DFT-PBEsol gives P on the O site (site 1 of 2) in tetragonal HfZrGe2O8 (I-4, no. 82) (substitution level 1/16) a c-axis lattice parameter of 10.99 Å, an average distance from the dopant site to its nearest neighbor of 1.803 Å and a ΔV/V (per-atom volumes) of 9.304 %.
DFT-r2SCAN gives P on the O site in tetragonal zirconium dioxide (substitution level 1/16) a c-axis lattice parameter of 5.364 Å, an average of the 2 shortest interatomic distances from the doping site of 2.391 Å and a ΔV/V (per-atom volumes) of 8.537 %.
DFT-r2SCAN gives Zn on the Tl site in rhombohedral Tl3SbTe3 (R3m, no. 160) (dopant: Zn, 16.7%) a c-axis lattice parameter of 7.578 Å, an average of the 12 shortest interatomic distances from the doping site of 3.879 Å and a ΔV/V (per-atom volumes) of 1.908 %.
DFT-r2SCAN gives rhombohedral lithium hexafluoroaurate (R-3, no. 148) a c-axis lattice parameter of 13.64 Å. In experiments on it, a = 5.003, c = 13.716 Å (299 K, synchrotron powder XRD).